DFT results

When wurtzite AlN [P63mc] (+2.4% uniaxial strain along [11-20]) is calculated with PBEsol (remark: without LO-TO splitting), the ω_max(Γ) is 709 cm-1. When AlN (F-43m) is measured, the highest zone-centre phonon is 646 cm⁻¹ (film, infrared spectroscopic ellipsometry).